First-principles data

CNbTa (P2/m)
functional: PET-OMat-S (machine-learned potential)
bulk modulus B: 221 GPa

O10Ta3V (Pm), ε_biax = +1.5% in the (100) plane
functional: DFT-PBEsol
volume per atom: 13.6 Å^3/atom

TaW2Mo2 (C2/m)
functional: DFT (r2SCAN)
unit-cell parameter a: 13.15 angstrom
b-axis lattice constant: 4.493 angstrom
unit-cell edge length c: 2.771 angstrom
ρ_calc: 15.18 g/cc
average nearest-neighbor distance ⟨dNN⟩: 2.735 angstrom
angle between the a and c axes of the conventional cell: 98.20 deg

2H-TaS2 (P63/mmc)
functional: PBE+D3(BJ)
volume per atom: 18.9 Å^3/atom
measured: volume 19.18 Å³/atom (diffraction)

Li2PbMgP2O8 (P-3), +1.6% uniaxial strain along [11-20]
functional: DFT (LDA)
remark: doubtful
effective mass of electrons: 0.71 m0

B2 RuTa
functional: DFT-PBE
remark: without LO-TO splitting
highest optical phonon frequency at Γ: 138 1/cm

alpha-GeSe (Pnma)
functional: rev-vdW-DF2
theoretical energy gap: 0.63 eV
measured: band gap 1.14 eV (orthorhombic, single crystal)

MnOSZn (P3m1), uniaxial strain ε = -0.75% along [0001]
functional: PBE+U
theoretical energy gap: 0.68 eV

ScSnY (I4/mmm)
functional: DFT (r2SCAN)
volume per atom: 26.6 Å^3/atom

ordered In1.5Ga0.5O3 (R3)
functional: DFT-PBE
remark: doubtful
hole conductivity effective mass (directional harmonic mean): 1.698 m0

In4O12Si3 (I-43d)
functional: MACE-MPA-0 (machine-learned potential)
bulk modulus B: 73 GPa

GaS (R-3m), ε_biax = -1.2% in the (0001) plane
functional: DFT (LDA)
remark: without LO-TO splitting
highest optical phonon frequency at Γ: 372 1/cm
measured: GaS (3R rhombohedral R-3m): highest zone-centre phonon 362 cm⁻¹ (film, Raman)

Cu2InAlO4 (P2/m)
functional: DFT-PBE
effective mass of electrons: 0.52 m0

rutile O2Sn
functional: DFT-PBE
volume per atom: 12.9 Å^3/atom
measured: volume 11.97 Å³/atom (diffraction)

ordered Sn0.5Si0.5O2 (C2), +2.4% (010) biaxial strain, out-of-plane dimension fixed
functional: MACE-MPA-0+D3(BJ) (machine-learned potential)
E(ε) − E(0): 5.348 meV per atom
mean in-plane stress σ∥ (positive = tensile): 2.026 GPa

CdHgS4Sn (I-4)
functional: PBE+D3(BJ)
remark: doubtful: it includes the strain energy of another functional's geometry
formation enthalpy: -0.47 eV/atom

ZrSiO4 (R-3m), at 2 GPa
functional: WC
volume per atom: 22.3 Å^3/atom
measured: ZrSiO4 (I41/amd) at ambient pressure: volume 10.95 Å³/atom (diffraction)

CdCl4Ni (C2/m), ε = +2.4% along [010], all other strain components zero
functional: DFT (LDA)
maximum site-projected spin moment: 1.380 μB
E(ε) − E(0): 3.130 meV per atom
uniaxial stress (tension positive): 2.010 GPa

Rb2S3 (Cmc21)
functional: DFT-PBE
theoretical energy gap: 1.31 eV

CoFe (Cmmm), uniaxial strain ε = +1% along [001]
functional: MEAM (force field)
volume per atom: 11.4 Å^3/atom
measured: unstrained CoFe (Pm-3m): volume 11.66 Å³/atom (diffraction)

B2 MnZn (Pm-3m), -0.8% biaxial strain in the (001) plane
functional: RPBE
volume per atom: 14.4 Å^3/atom
measured: unstrained MnZn (Pm-3m): volume 14.47 Å³/atom (diffraction)

MoN3Nb2 (P-3m1)
functional: DFT-PBEsol
N(E) within ~0.2 eV of EF: 0.533 states/eV per atom

ordered CuS0.5Te0.5 (Cm)
functional: MACE-MPA-0 (machine-learned potential)
remark: doubtful
θD^el: 177.6 K

O4TiW (Cmmm), +2% (010) biaxial strain, out-of-plane dimension fixed
functional: DFT (LDA)
N(E) within ~0.2 eV of EF: 0.682 states/eV per atom

Al2LaO6Y (Imm2), +1.5% (001) biaxial strain, out-of-plane dimension fixed
functional: DFT (r2SCAN)
theoretical smallest direct gap: 4.776 eV

InMg2O6V (Cc)
functional: DFT-PBE
theoretical energy gap: 2.17 eV

AlSb (F-43m)
functional: BLYP
remark: doubtful
εs: 14.2
measured: static permittivity 12.04

ordered Ge0.5Si0.5O2 (C2221), ε_biax = +0.5% in the (010) plane
functional: DFT-PBEsol
volume per atom: 14.7 Å^3/atom

Cd3SSeTe (Cm)
functional: Stillinger-Weber (force field)
wavenumber of the lowest-lying optical phonon at the Brillouin zone centre (negative if imaginary): 54.41 1/cm

Ni2PtRuSi4 (Pm)
functional: BLYP
remark: doubtful: it relaxed to a cell whose proportions differ from the given one's by over 8%
volume per atom: 14.5 Å^3/atom

Al2RuFeO6 (C2/m)
functional: DFT-PBE
volume per atom: 12.1 Å^3/atom

Pb2SnHf3O9 (P4/mmm)
functional: DFT-PBEsol
ρ_calc: 9.677 g/cc
average nearest-neighbor distance ⟨dNN⟩: 2.223 angstrom
unit-cell parameter a: 4.109 angstrom
unit-cell edge length c: 12.33 angstrom
mean Hf-site bond distance (CN = 6): 2.054 angstrom